Li2GeTeO6 (R3): theory against experiment

### Lattice constant a
| source | value | notes |
|---|---|---|
| DFT-PBEsol | 5.029 Å | calculated |
| DFT-PBE | 5.061 Å | calculated |
| experiment | 5.008 Å | diffraction |

### Lattice constant c
| source | value | notes |
|---|---|---|
| DFT-PBEsol | 14.34 Å | calculated |
| DFT-PBE | 13.24 Å | calculated |
| experiment | 14.342 Å | diffraction |
| experiment | 14.335 Å | single crystal, 273 K, single-crystal X-ray diffraction |

### Band gap
| source | value | notes |
|---|---|---|
| DD-r2SCANH with spin-orbit coupling | 6.92 eV | calculated |
| PBEsol+D3(BJ) | 3.21 eV | calculated |
| r2SCANh | 5.20 eV | calculated |
| DFT-PBE | 1.77 eV | calculated |
| DFT-HSE06 | 5.26 eV | calculated |
| DFT-r2SCAN | 4.10 eV | calculated |
| GLLB-SC | 3.44 eV | calculated |
| DFT (LDA) | 1.67 eV | calculated |
| rSCAN | 3.84 eV | calculated |
| r2SCAN+rVV10 | 4.11 eV | calculated |
| vdW-DF-cx | 3.22 eV | calculated |
| GW (G0W0 from PBE) | 3.41 eV | calculated |
| DFT-PBEsol | 1.62 eV | calculated |
| PBE+D3(BJ) | 1.69 eV | calculated |
| experiment | 4.65 eV | powder, diffuse reflectance |